Within DFT-r2SCAN, Cr3RhIr4 [I4/mmm, tetragonal] is found to have an atomic volume of 13.7 A^3/atom.
SrZnAl [C2/m] was studied in DFT-r2SCAN, where its atomic volume equals 24.4 A^3/atom.
Within r²SCAN+U+rVV10, CsMoH2Cl8 [P-1, triclinic] is found to have an atomic volume of 24.5 A^3/atom.
KBaYBr6 [P-31c, trigonal] was studied in r²SCAN+rVV10, where its atomic volume equals 38.3 A^3/atom.
Cu14AuAl [Amm2] was studied in DFT-r2SCAN, where its atomic volume equals 12.1 A^3/atom.
Within DFT-r2SCAN, Sr2Ni4Sn3Ge [P-4m2, tetragonal] is found to have an atomic volume of 19.9 A^3/atom.
Within r²SCAN+rVV10, C16H16BrNO2 [P-1, triclinic] is found to have an atomic volume of 9.0 A^3/atom.
Within DFT-r2SCAN, SrPd3Ga2 [P6/mmm] is found to have an atomic volume of 18.4 A^3/atom.
InSnSe2 [R-3m, rhombohedral] was studied in r²SCAN+rVV10, where its atomic volume equals 25.7 A^3/atom.
Within DFT-r2SCAN, Fe3Rh [P4/mmm, tetragonal] is found to have an atomic volume of 12.6 A^3/atom.
Within DFT-r2SCAN, Hg2(CN2)Cl2 [P21/c] is found to have an atomic volume of 20.4 A^3/atom. In the lab, Hg2(CN2)Cl2 (P21/c) shows a volume of 19.75 Å³/atom (diffraction).
Within r²SCAN+rVV10, C18H28F6O6Zn [P-1, triclinic] is found to have an atomic volume of 8.9 A^3/atom.
FeGa [R-3m, rhombohedral] was studied in DFT-r2SCAN, where its atomic volume equals 13.3 A^3/atom. In experiments on it, the volume is 13.33 Å³/atom (diffraction).
Within DFT-r2SCAN, Y2MgPt4Si3 [P-4m2] is found to have an atomic volume of 17.7 A^3/atom.
Pt4Cu3Zn [I4/mmm, tetragonal] was studied in DFT-r2SCAN, where its atomic volume equals 13.6 A^3/atom.
FePt15Zn4 [P4/mmm, tetragonal] was studied in DFT-r2SCAN, where its atomic volume equals 14.8 A^3/atom.
Hf2AlSi [Amm2] was studied in DFT-r2SCAN, where its atomic volume equals 18.0 A^3/atom.
La3RhBi [Cmcm, orthorhombic] was studied in r²SCAN+rVV10, where its atomic volume equals 30.9 A^3/atom.
HfSnF6 [P2/c, monoclinic] was studied in r²SCAN+rVV10, where its atomic volume equals 13.3 A^3/atom.
Ag4Mo5O17 [P-1, triclinic] was studied in DFT-r2SCAN, where its atomic volume equals 13.8 A^3/atom.
Within DFT-r2SCAN, Ba2SrMoO6 [P21/c, monoclinic] is found to have an atomic volume of 15.8 A^3/atom.
Within DFT-r2SCAN, PdPt2Sn4 [R-3m] is found to have an atomic volume of 21.2 A^3/atom.
Within DFT-r2SCAN, La3Ag2Sn [Cmmm, orthorhombic] is found to have an atomic volume of 29.0 A^3/atom.
ZnGa5Bi [P4/mmm, tetragonal] was studied in DFT-r2SCAN, where its atomic volume equals 20.3 A^3/atom.
Within r²SCAN+rVV10, KAgSiAs2 [Cmme] is found to have an atomic volume of 26.9 A^3/atom.
NiInTaSe3 [P21/m, monoclinic] was studied in DFT-r2SCAN, where its atomic volume equals 22.7 A^3/atom.
MnAlW2O8 [Pc, monoclinic] was studied in r²SCAN+U, where its atomic volume equals 10.7 A^3/atom.
Within r²SCAN+rVV10, KTl2AuO2 [Pnnm, orthorhombic] is found to have an atomic volume of 22.3 A^3/atom.
Within r²SCAN+rVV10, K3NdHo2Te6 [C2/m, monoclinic] is found to have an atomic volume of 35.3 A^3/atom.
AgZn [I41/amd, tetragonal] was studied in DFT-r2SCAN, where its atomic volume equals 15.6 A^3/atom. Measurements on AgZn (Pm-3m) find a volume of 15.72 Å³/atom (diffraction).
Within DFT-r2SCAN, ScMgNiRh [F-43m, cubic] is found to have an atomic volume of 15.2 A^3/atom.
CuCl [Fm-3m, cubic] was studied in DFT-r2SCAN, where its atomic volume equals 16.4 A^3/atom. As measured, CuCl (P63mc) has a volume of 21.25 Å³/atom (diffraction).